{"formula": "Mo2TaS5Se", "sg": "#8", "xc": "PBE+D3(BJ)", "formation energy [eV per atom]": -1.01}
{"formula": "NiPdGeSi", "sg": "#26", "xc": "GGA-PBEsol", "volume [Å³ per atom]": 13.8}
{"formula": "η-Sn4Au(001) surface", "sg": "#68", "case": "t_film = 6.6 Å", "xc": "GGA-PBE", "surface energy [J/m²]": 0.40}
{"formula": "CsCl-type CsI", "sg": "Pm-3m", "case": "neutral I vacancy, 32-atom cell", "xc": "GGA-PBE", "computed widest gap near the Fermi level [eV]": 3.142, "computed gap between filled and empty levels [eV]": 0.022, "experiment": "undoped CsI (Pm-3m): band gap = 6.2 eV"}